First-principles data

Compound  Symmetry  System  Method  Result  experimental value
Li2CN2  I4/mmm  -  r²SCAN+rVV10  K_0 54 GPa  -
NaCuO (sodium copper oxide)  I4/mmm  -  DD-r²SCANH with spin-orbit coupling  DD-r²SCANH direct–fundamental gap difference E_g,dir − E_g 0.18 eV  -
cubic perovskite CaZrO3  -  -  r²SCAN0  atomic volume 13.7 Å^3/atom  volume = 12.99 Å³/atom (diffraction)
Ca3Si4 (calcium silicide)  P63/m  (0001)-oriented surface  r²SCAN  surface energy per unit area 0.87 J m⁻²  -
Ca2NF  R-3m  -  r²SCAN  K_0 75 GPa  -
ZnMn3O7 (zinc manganese oxide)  R-3  -  r²SCAN  K_0 118 GPa  -
FeRh3Al4 intermetallic  P4/mmm  (1 0 4)-oriented surface  r²SCAN  electron work function 4.83 eV  -
InAl2P3 (indium aluminum phosphide)  Cc  -  r²SCAN  calculated density 3.29 g cm⁻³; energy relative to competing phases 3 meV/atom; cohesive energy per atom 3.92 eV per atom  -
α-GeTe  R3m  -  r²SCAN+rVV10  calculated density 6.12 g cm⁻³; energy relative to competing phases 24 meV/atom; cohesive energy per atom 3.33 eV per atom  density = 6.14 g/cm³, cohesive energy = 589 kJ/mol (heats of formation)
ZrRuZn4 intermetallic  F-43m  -  r²SCAN  calculated density 8.71 g cm⁻³; energy relative to competing phases -64 meV/atom; cohesive energy per atom 3.36 eV per atom  -
hauerite (MnS2)  Pa-3  -  r²SCAN  calculated density 3.56 g cm⁻³; cohesive energy per atom 3.76 eV per atom  density = 3.47 g/cm³ (hauerite, natural mineral, specific gravity, 2.62% Fe)
CaMgS2 (calcium magnesium sulfide)  R-3m  -  r²SCAN  structural energy difference, chalcopyrite-type minus given structure 165 meV/atom  -